DFT results

* tetragonal MgCoGe (P4/nmm, No. 129): DFT-r2SCAN volume 15 Å³ per atom
* BaAl2Si2 (P-3m1): DFT-r2SCAN volume 24 Å³ per atom [lab value: BaAl2Si2 (Pnma): volume = 23.16 Å³/atom (298 K, diffraction)]
* hexagonal Ti4InSiC2 (P-6m2, No. 187): PET-OMat-S (machine-learned potential) volume 14 Å³ per atom
* rhombohedral Zr2BiSb (R3m, No. 160), -2.25% uniaxial strain along [0001]: PET-MAD-S 1.6 (machine-learned potential) volume 26 Å³ per atom
* TaAuCuZn (F-43m): PET-OMat-S (machine-learned potential) volume 16 Å³ per atom
* monoclinic Ag2CdSnS4 (Pm, No. 6): DFT-HSE06 volume 25 Å³ per atom
* orthorhombic AlB3AsSb3 (Pmm2, No. 25): DFT-PBEsol volume 19 Å³ per atom
* tetragonal Ga3In2Bi5 (I-4m2, No. 119), +1.6% biaxial strain in the (100) plane: HSE12 volume 35 Å³ per atom
* tetragonal Ti2Rh (I4/mmm, No. 139), -1% biaxial strain in the (100) plane: PET-MAD-S 1.6 (machine-learned potential) volume 15 Å³ per atom
* Mg3TiRh4 (R-3m): rMS-RPBEl volume 15 Å³ per atom
* CrB-type ScSi, at 7.5 GPa: HSEsol volume 17 Å³ per atom
* orthorhombic Cd2Be2S3Se (Amm2, No. 38): DFT-r2SCAN volume 20 Å³ per atom
* cubic WMo2Cr (F-43m, No. 216), -2.25% biaxial strain in the (001) plane: DFT-HSE06 volume 14 Å³ per atom
* trigonal InAl2P2Sb (P3m1, No. 156), +2.4% biaxial strain in the (0001) plane: vdW-DF2 volume 28 Å³ per atom
* orthorhombic MgCd3SeTeS2 (Amm2, No. 38): DFT-PBEsol volume 27 Å³ per atom
* orthorhombic Ni3IrCo4 (C222, No. 21): HISS (remark: doubtful: the cell isn't fully relaxed) volume 12 Å³ per atom
* Mo2Si3C5 (R3m), -1% uniaxial strain along [0001]: DFT-r2SCAN volume 11 Å³ per atom
* trigonal V2CN (P3m1, No. 156): DFT-PBEsol volume 9 Å³ per atom
* tetragonal MgPd5As (P4/mmm, No. 123): DFT-r2SCAN volume 16 Å³ per atom
* Sc3GeSe2 (Immm), -3% uniaxial strain along [100]: TM volume 20 Å³ per atom
* tetragonal CaPdAl6 (P4/mmm, No. 123), -1.6% biaxial strain in the (001) plane: DFT-r2SCAN volume 19 Å³ per atom
* tetragonal ScInAl2N4 (P-4m2, No. 115), at 7.5 GPa: DFT-r2SCAN volume 12 Å³ per atom
* CdN6 (C2): PET-OMat-S (machine-learned potential) volume 16 Å³ per atom
* NbCu2Zn3 (P4/mmm): PET-OMat-S (machine-learned potential) volume 14 Å³ per atom
* rhombohedral InGa2B2As5 (R3m, No. 160), at 1.5 GPa: HISS volume 19 Å³ per atom
* cubic Au3N (Pm-3m, No. 221): HISS volume 19 Å³ per atom
* tetragonal HfPd6In (P4/mmm, No. 123): PET-OMat-S (machine-learned potential) volume 16 Å³ per atom
* tetragonal HfTiMoCo (P4mm, No. 99): DFT-PBEsol volume 15 Å³ per atom
* monoclinic RbVBr6 (C2/m, No. 12): DFT-PBEsol volume 32 Å³ per atom
* TaAl2 (Pmmn): DFT-r2SCAN volume 17 Å³ per atom
* trigonal Ca3Fe2PbO9 (P-3m1, No. 164): PET-OMat-S (machine-learned potential) (remark: doubtful: it relaxed to a cell whose proportions differ from the given one's by over 8%) volume 13 Å³ per atom
* tetragonal NaCa2SbO (P4/mmm, No. 123): DFT-r2SCAN volume 21 Å³ per atom